Simulation summary

DFT-PBE gives GeSiO4 in Imm2 a volume per atom of 19.2 Å3/atom.
DFT-PBE gives InBSb2 in P3m1 (at 6 GPa) a N(E) within ~0.2 eV of E_F of 0.456 states/eV per atom and a mean carrier speed at the Fermi energy of 7.540 10⁵ m/s.
PET-OMAD-S (machine-learned potential) predicts that CuPt-ordered GaAlAs2 has an elastic constant C44 of 24.61 GPa.
DFT-PBEsol gives PbSn in P3m1 a density of 8.816 g/cm³, a mean nearest-neighbor separation of 3.052 Å, an a-axis lattice constant of 4.211 Å, a lattice constant c of 11.99 Å and a mean first-shell distance at the Sn site of 3.029 Å.
DFT-r2SCAN gives SnWO5 in Pm (+1.6% biaxial strain in (001), no Poisson relaxation) (remark: doubtful) a conduction-band effective mass of 0.67 m₀.
DFT-PBEsol gives zinc-blende aluminium phosphide in F-43m (ε_[110] = -1.6%, uniaxial) a lowest optical phonon frequency at Γ (imaginary shown as negative) of 436.5 cm⁻¹, an average electronic part of the relative permittivity of 8.334 and a n_∞ (orientational average) of 2.887. Experiment gives unstrained AlP (F-43m) an electronic permittivity of 7.54 and a refractive index of 2.97 (at the band-gap energy).
DFT-HSE06 predicts that Zr2GeSiO8 in I-4 has a theoretical E_g (direct) of 5.930 eV.
PET-OMat-S (machine-learned potential) predicts that Ga4PAsSb2 in Pm has a volume per atom of 25.9 Å3/atom.
DFT-PBEsol gives HfTiSi2 in Pmc21 (+2.4% uniaxial strain along [100]) a longest Hf–neighbour distance in the first coordination sphere of 2.818 Å and an average transverse strain of -0.668 %.
r2SCAN+D4 predicts that anhydrous lithium hydroxide (LiOH) in P4/nmm (+2% biaxial strain in (001), no Poisson relaxation) has a conduction-band effective mass of 0.66 m₀.
DFT-PBEsol predicts that NaLiFe2F6 in Amm2 (no spin) has a ΔE relative to the FM-initialized calculation of 1263 meV per Fe atom.
HSE06@PBE gives lanthanum aluminum oxide (LaAlO3) in Imma (+2.4% equibiaxial strain in (001)) a theoretical E_g (direct) of 5.528 eV. Experimentally, unstrained LaAlO3 (R-3c) has a band gap of 5.6 eV (single crystal, optical measurement).